Compound	Space group	experiment	Theory	Remark	Result
Rh3Te8	R-3	-	r2SCAN, for the best-conducting or the mean polarisation	above a zero of ε1 at 0.55 eV that is too damped to count	energy of the lowest plasmon for the best-conducting or the mean polarisation 18.92 eV
K2Zn6O7	Pnnm	K2Zn6O7 (P42nm): volume 13.20 Å³/atom (diffraction)	r²SCAN	-	volume 13 Å³ per atom
K₂MgSnTe₄	I4̄2m	-	r2SCAN+rVV10	-	density 4.50 g/cm³; energy above competing phases -26 meV/atom; cohesive energy 3.06 eV/atom
Sr₂MnSbO₆	I4/m	-	Meep, on r2SCAN+U with the gap of HSE06	-	wire-grid extinction ratio at 365 nm 3.9 dB; wire-grid transmittance at 365 nm 81 %